DFT results

compound, functional, vL [km/s], transverse elastic wave velocity [km/s], characteristic Debye temperature Θ [K], experimental value
chalcopyrite CuFeS2, vdW-DF3-opt2, 4.95, 2.21, 285, "longitudinal speed of sound 4.72 km/s (tetragonal chalcopyrite, ceramic, 300 K, ultrasonic 5 MHz transducer), transverse speed of sound 2.536 km/s (tetragonal chalcopyrite, ceramic, 300 K, ultrasonic 5 MHz transducer), Debye temperature 294 K (chalcopyrite)"